First-principles data

r2SCAN predicts that Sr2Os4GeP3 (Amm2) (at 12 GPa) has an average volume per atom of 16.6 Å³ per atom.
r²SCAN+rVV10 gives β-oxygen (O) an average volume per atom of 15.5 Å³ per atom.
PBEsol gives Ni3Au3Ga2 (Pmmm, #47) an average volume per atom of 13.7 Å³ per atom.
Experiment gives BiTe (P-3m1) a volume of 33.94 Å³/atom (diffraction). PET-OMAD-S (machine-learned potential) gives bismuth monotelluride (P4/mmm, #123) an average volume per atom of 32.4 Å³ per atom.
HSE06 gives La3CuHfS7 (P6_3, #173) (remark: doubtful: it relaxed to a cell whose proportions differ from the given one's by over 8%) an average volume per atom of 23.9 Å³ per atom.
AM05 gives Mg3Lu4Al (P4/mmm, #123) an average volume per atom of 23.8 Å³ per atom.
r2SCAN predicts that ZnIn3AsTe4 (P1) (P1 order with 44% unlike pairs) has an average volume per atom of 33.1 Å³ per atom.
MEAM (force field) gives Co2Al3 (P-3m1, #164) an average volume per atom of 13.6 Å³ per atom.
r²SCAN+rVV10 gives Sc2Rh4ZnGe (R-3m, #166) an average volume per atom of 14.6 Å³ per atom.
OFR2 predicts that InGeP (P3m1, #156) has an average volume per atom of 20.7 Å³ per atom.
When TaCoTe2 (P21/c) at ambient pressure is measured, the volume is 22.21 Å³/atom (298 K, diffraction). r²SCAN+D3(BJ) gives TaCoTe2 (P2_1/c, #14) (at 3 gigapascals) an average volume per atom of 20.9 Å³ per atom.
HSE12 predicts that CaIr2Sn7 (I4/mmm, #139) has an average volume per atom of 23.1 Å³ per atom.
HSE06 gives Nb6Cr5Ni (Immm, #71) (-3.6% [001] uniaxial strain) an average volume per atom of 14.4 Å³ per atom.
HSE06+D3 predicts that Hf2TiS4Se2 (P3m1) has an average volume per atom of 22.6 Å³ per atom.
PBEsol predicts that MnCo3 (P6_3/mmc, #194) ((0001) plane strained biaxially by -1%) has an average volume per atom of 9.8 Å³ per atom.
PBEsol predicts that CrZn3 (I4/mmm, #139) (nonmagnetic calculation) has an average volume per atom of 12.9 Å³ per atom.